1. MoW2S4Se2 (Cm): DFT (PBE) (remark: doubtful: it includes the strain energy of another functional's geometry) formation energy -0.76 eV/atom
2. tetrataenite (FeNi): PW91 density of states within about 0.2 eV of the Fermi level 0.633 states/eV per atom, mean Fermi velocity 4.525 10⁵ m/s, spin polarisation near the Fermi level -43.40 %, largest spin moment on one atom 2.669 μB; vs experiment: Fe0.5Ni0.5 (alloy, Fm-3m): ordered moment = 2.54 μB (single crystal, for Fe, 300 K, disordered, neutron scattering)
3. Cu2InGaS4 (I-4): DFT (PBE) density 4.456 g/cm³, mean distance to the nearest neighbour 2.345 Å, lattice constant a 5.471 Å, lattice constant c 10.95 Å, mean distance from the S site to its 4 nearest neighbours 2.372 Å
4. BaK2GeO4 (C2), constrained to the K2PbGeO4 lattice: DFT (PBEsol) mean electronic relative permittivity 3.173, long-wavelength refractive index (mean over directions) 1.781
5. copper(II) selenide (P4/nmm): PBE+D3(BJ) volume 18.1 Å³/atom; vs experiment: CuSe (P63/mmc): volume = 19.31 Å³/atom (diffraction)
6. Mg6CdS7 (R-3m): DFT (PBE) hole mass (harmonic mean over directions) 1.104 m_e
7. NiCoTiSi6 (P3m1): DFT (PBEsol) lattice constant a 3.661 Å, lattice constant c 10.74 Å, density 4.447 g/cm³, mean distance to the nearest neighbour 2.316 Å, shortest distance from Si to its first shell of neighbours 2.250 Å, longest distance from Si to its first shell of neighbours 2.852 Å
8. alumina (R3m), uniaxial [0001] strain of +1.6%: GW (G₀W₀@PBE) computed smallest direct gap 6.311 eV; vs experiment: unstrained Al2O3 (α, R-3c): band gap = 8.8 eV (300 K)
9. CoAl3 (Pm-3m): SevenNet-l3i5 (machine-learned potential) shear modulus (Hill average) 45.90 GPa, Young's modulus (Hill average) 123.0 GPa, elastic constant C11 181.4 GPa, elastic constant C12 101.4 GPa, elastic constant C44 50.32 GPa, Poisson's ratio (Hill average) 0.340
10. TiSnSe4 (P2/m): rVV10 (remark: doubtful: it includes the strain energy of another functional's geometry) formation energy -0.63 eV/atom
11. BaPbTiSnO6 (F-43m), -1.2% uniaxial strain along [001]: DFT (PBE) density 7.492 g/cm³, mean distance to the nearest neighbour 2.166 Å, shortest distance from O to its first shell of neighbours 1.960 Å, longest distance from O to its first shell of neighbours 2.094 Å, mean transverse strain 0.337 %
12. ZnPb3S2Se2 (Cm): DFT (PBEsol) formation energy -0.43 eV/atom
13. 3R-cuprous chromite: r2SCAN meta-GGA (remark: not the ground state) largest spin moment on one atom 2.898 μB; vs experiment: ordered moment = 2.8 μB (for Cr, give or take 0.2, the largest moment of an elliptical helix, at 5 K, by neutron diffraction, on a single crystal)
14. SnHfMg4O8 (C2/m): rVV10 (remark: doubtful: it includes the strain energy of another functional's geometry) formation energy -2.80 eV/atom
15. BaFe4Sn2 (I4/mcm): DFT (PBE) formation energy -0.01 eV/atom
16. Ni3Al (Fm-3m): LAK (remark: doubtful: it includes the strain energy of another functional's geometry) formation energy -0.28 eV/atom; vs experiment: Ni3Al (α', Pm-3m): formation enthalpy = -150.8 kJ/mol
17. TaNb3Sb4 (Pmm2): MACE-MPA-0+D3(BJ) (machine-learned potential) bulk modulus 168 GPa
18. platinum disulfide (P-3m1): GFN1-xTB (tight binding) volume 16.1 Å³/atom; vs experiment: volume = 18.26 Å³/atom (diffraction)
19. diamond cubic silicon (Fd-3m): DFT (PBEsol) volume 20.0 Å³/atom; vs experiment: volume = 20.02 Å³/atom (298 K, diffraction)
20. ordered Si0.75Sn0.25 (P-4m2), +1.6% biaxial strain in (001), no Poisson relaxation: DFT (PBE) lowest optical phonon at the zone centre (negative if imaginary) 103.1 cm⁻¹
21. Ta4GeAlC2 (P-6m2), constrained to the Zr4GeAlC2 lattice: DFT (PBE) mean distance to the nearest neighbour 2.455 Å, mean distance from the Ta site to its 3 nearest neighbours 2.258 Å
22. Bi2SnTe4 (I-4m2): GFN1-xTB (tight binding) volume 30.3 Å³/atom
23. ordered Mg0.5Cd0.5Ag (Fm-3m): PET-OMat-S (machine-learned potential) lowest optical phonon at the zone centre (negative if imaginary) 85.01 cm⁻¹
24. germanium telluride, sheet: HSE06 hybrid DFT ionization energy 4.43 eV
25. AlGaNAs (Pmm2): DFT-LDA density of states within about 0.2 eV of the Fermi level 0.157 states/eV per atom, mean Fermi velocity 4.472 10⁵ m/s
26. ordered Hf0.5Zr0.5C (R-3m), under +3.6% shear between [0001] and [1-100]: DFT (PBEsol) density of states within about 0.2 eV of the Fermi level 0.144 states/eV per atom, energy relative to the unstrained cell 9.660 meV/atom, shear stress 6.838 GPa
27. MnTaP (P4/nmm): revTPSS density of states within about 0.2 eV of the Fermi level 0.462 states/eV per atom, spin polarisation near the Fermi level -7.59 %, largest spin moment on one atom 1.764 μB
28. ordered MoSe0.5S1.5, sheet: HSE06@PBE (remark: doubtful) ionization energy 5.65 eV
29. TiSiO4 (Cmmm), +1% biaxial strain in the (001) plane: DFT (PBEsol) volume 9.3 Å³/atom
30. Cd3Br4Cl2 (P-1), -3.6% biaxial strain in (100), no Poisson relaxation: PBE0@PBE computed smallest direct gap 5.098 eV
31. HgLiC12 (P6/mmm): GFN1-xTB (tight binding) (remark: without LO-TO splitting) highest zone-center phonon frequency 1427 cm-1
32. Ni2HfSrSb2 (R3m), +2% [1-100] uniaxial strain, lateral dimensions fixed: DFT (PBEsol) density of states within about 0.2 eV of the Fermi level 0.209 states/eV per atom, energy relative to the unstrained cell 3.982 meV/atom, uniaxial stress, positive in tension 3.067 GPa